Computed values

According to r2SCAN, Li$_{3}$Y$_{13}$O$_{10}$N$_{6}$ (space group R3m) has a G-modulus of 60 GPa and a tensile modulus of 155 GPa.
According to linear response in r²SCAN, ScS (space group P63/mmc) has an EPC constant λ of 0.30. In the lab, ScS (rocksalt, Fm-3m) shows an electron–phonon coupling constant of 0.61 (ceramic, by McMillan's formula, specific heat with McMillan formula).
According to r2SCAN, the (061) surface of V3N (space group Cmc21) has an E$_{surf}$ of 2.43 J/m².
At the r2SCAN level, half-Heusler TiNiSi (temperature: 300, grain: 20) shows a lattice contribution to the thermal conductivity at 300 K, maximized over direction (Boltzmann equation, r2SCAN functional) of 38.34 W/m·K, an isotopically pure average lattice thermal conductivity at 300 K (r2SCAN, BTE) of 45.15 W/m·K, a τ$_{4ph}$⁻¹/τ$_{tot}$⁻¹ for heat-carrying modes (r2SCAN-BTE, T = 300 K) of 3.0 %, a Λ$_{50}$ at 300 K (phonon BTE, r2SCAN) of 55.4 nm, a κ$_{ph}$,a (300 K, r2SCAN BTE) of 38.34 W/m·K and a b-axis lattice thermal conductivity at 300 K from the Boltzmann transport equation with r2SCAN of 38.34 W/m·K.
At the r²SCAN+rVV10 level, Ag$_{2}$ZnSnTe$_{4}$ (space group I$\bar{4}$) shows a G-modulus of 15 GPa and a tensile modulus of 41 GPa.
According to r²SCAN+DMFT at 600 K with no U on the anions, paramagnetic, from the conductivity under 0.5 eV, spinel LiTi$_{2}$O$_{4}$ (double counting: following, bands: r2scan, kelvin: 600, wavelength: 5000) has a DMFT plasma frequency from the optical conductivity below 0.5 eV of 2.20 eV.
At the PBEsol level, the (110) facet of Bi$_{3}$Ti$_{3}$O$_{11}$ (space group Pn$\bar{3}$) shows an E$_{surf}$ of 0.83 J/m².
At the HSE06 level, cubic SnCaN2 (space group No. 227) shows a theoretical electronic band gap of 2.74 eV. Experimentally, SnCaN2 (R-3m) has a band gap of 2.3 eV (UV-vis diffuse reflectance).
At the r2SCAN level, the (011) facet of MoReSi$_{2}$ (space group P2$_{1}$) shows an E$_{surf}$ of 2.34 J/m².
According to r²SCAN+U, the (10$\bar{1}$0) facet of WO$_{3}$ (space group P6$_{3}$/m) has an E$_{surf}$ of 0.22 J/m².
At the r²SCAN+U level, Cu$_{3}$In$_{2}$AlO$_{6}$ (space group P6$_{3}$/mcm) shows a K$_{0}$ of 152 GPa.
At the r²SCAN+rVV10 level, Ag$_{2}$MgGeTe$_{4}$ (space group I$\bar{4}$2m) shows a formation energy per atom of -0.28 eV/atom.
At the HSE06 level, Hg$_{2}$CdZnS$_{4}$ (space group I$\bar{4}$) shows a theoretical E$_{g}$ (direct) of 1.45 eV.
At the the Boltzmann equation for a metal (r²SCAN, scaled by Ziman's formula, with PBEsol's spin-orbit correction) level, Sc3Sb2Te (space group Cmcm) (spin-orbit: if heavy) shows a phonon-limited resistivity at 77 K from the Ziman formula (r2SCAN, including any spin-orbit correction) of 2.71 μΩ cm.
At the a switching path (energies and Berry phases in r²SCAN) level, ZnTiN2 (space group Pna21) shows an intrinsic ferroelectric switching field E$_{sw}$ of 20.4 MV/cm.
At the r2SCAN level, Na$_{4}$Al$_{2}$TaNbO$_{10}$ (space group Pm) shows a theoretical E$_{g}$ (direct) of 2.95 eV.
At the r²SCAN+rVV10 level, HgGeTe (space group P3m1) shows a current spin polarisation (positive for majority spin) of 0.00 %, a root mean square Fermi velocity of 7.93 10⁵ m/s, a ħω_p (minimum over directions) of 3.43 eV, a resistivity × mean free path (ρλ) of 31.4 10⁻¹⁶ Ω m², a minimum ρλ over the transport axes of 28.1 10⁻¹⁶ Ω m² and a highest ρλ among the transport axes of 33.3 10⁻¹⁶ Ω m².
At the G₀W₀@r²SCAN level, Nb2Se9 (space group P-1) shows an electron complexity factor (G0W0) of 2.8, a minimum eigenvalue of the G0W0 electron effective mass tensor of 0.61 m₀, a maximum eigenvalue of the G0W0 electron effective mass tensor of 4.16 m₀, an assured electron complexity factor (G0W0) of 2.8 and an assured m*$_{DOS}$,e (G₀W₀) of 2.62 m₀.
According to HSE06, PbTi$_{3}$O$_{7}$ (space group Cm) (remark: without LO-TO splitting) has a highest phonon wavenumber at q = 0 (without LO–TO splitting) of 952 1/cm.
According to r2SCAN, LiNi3Zn2 (space group P-3m1) has a G-modulus of 66 GPa and a tensile modulus of 170 GPa.
According to HSE06+D3, ZnGa$_{4}$Se$_{5}$ (space group P$\bar{3}$m1) has a formation energy per atom of -0.66 eV/atom.
According to HSE06, ScGa$_{2}$O$_{4}$ (space group C2/m) has a ΔE vs. competing phases of 4 meV atom⁻¹.
According to HSE06, MgGa$_{2}$N$_{2}$ (space group R$\bar{3}$m) has a theoretical E$_{g}$ (direct) of 2.76 eV and a theoretical band gap in the presence of spin-orbit coupling of 2.35 eV.
According to r²SCAN+rVV10, MgCdTe2 (space group R3m) has a net spin moment of 0.00 Bohr magnetons per atom.
At the PBEsol level, SrRh$_{2}$B$_{2}$ (space group I4/mmm) shows a mean atomic volume of 15.6 Å³ per atom. In experiments on SrRh2B2 (Fddd), the volume is 15.02 Å³/atom (diffraction).
At the r2SCAN level, ordered Hf$_{0.5}$Ti$_{0.5}$Ge$_{2}$ (space group F222) shows a G-modulus of 87 GPa and a tensile modulus of 211 GPa.
According to r2SCAN, the (11$\bar{2}$2) facet of BaGe$_{2}$ (space group P$\bar{3}$m1) has a workfunction of 2.97 eV.
At the r2SCAN level, Ni$_{3}$PtZn$_{4}$ (space group Pmmm) shows a mean atomic volume of 12.3 Å³ per atom.
According to r2SCAN, BeB$_{2}$C$_{2}$ (space group Pmmn) has a crystallographic density D$_{x}$ of 2.33 g/cm3, a ΔE vs. competing phases of 12 meV atom⁻¹ and a cohesive energy E$_{c}$ of 6.43 eV/atom.
At the r²SCAN+rVV10 level, NH4K6Na4Tl4Be6AlF30 (space group Cm) shows a mean atomic volume of 13.0 Å³ per atom.
At the r²SCAN+rVV10 level, MgGeTe$_{2}$ (space group R$\bar{3}$m) shows a mean atomic volume of 26.5 Å³ per atom.
According to phonons at Γ and the response to a field (r²SCAN), Hf$_{3}$Ni$_{3}$Sb$_{4}$ (space group I$\bar{4}$3d) (temperature: 300, bands: hse06, carriers: electrons, doping: 19) has a static dielectric constant used in AMSET of 43.5 and a ħω_po of 20 meV.